Calculated properties

formula	space group	theory	remark	bulk over shear modulus	longitudinal sound speed [km/s]	transverse sound speed [km/s]	mean sound speed [km/s]	Debye temperature [K]	minimum lattice thermal conductivity [W/(m K)]	lab value
AgSb4Te7	P-3m1	r²SCAN+rVV10	metallic, and in good metals electrons carry most of the heat	2.17	2.84	1.52	1.69	160	0.33	-
FePt4Ag	P4/mmm	r2SCAN	metallic, and in good metals electrons carry most of the heat	3.16	4.19	1.98	2.23	268	0.74	-
NbMnPd6	P4/mmm	r2SCAN	metallic, and in good metals electrons carry most of the heat	2.21	5.26	2.79	3.12	376	0.99	-
LuNiC2	Amm2	r2SCAN	metallic, and in good metals electrons carry most of the heat	1.63	5.88	3.42	3.79	501	1.4	LuNiC2 (monoclinic CDW superstructure, Cm): Debye temperature 500 K (single crystal, calorimetric, low temperature specific heat)
Sr3Al2P4	C2/c	r2SCAN	-	1.68	5.53	3.19	3.54	361	0.78	-
BaMg5Ga2	Immm	r2SCAN	metallic, and in good metals electrons carry most of the heat	1.45	4.79	2.87	3.17	323	0.68	-
Hf2GeP	P6_3/mmc	r2SCAN	metallic, and in good metals electrons carry most of the heat	1.80	4.81	2.72	3.02	337	0.80	-
Mn5Co6Al	Cmmm	r2SCAN	metallic, and in good metals electrons carry most of the heat	1.62	6.84	3.98	4.41	583	1.6	-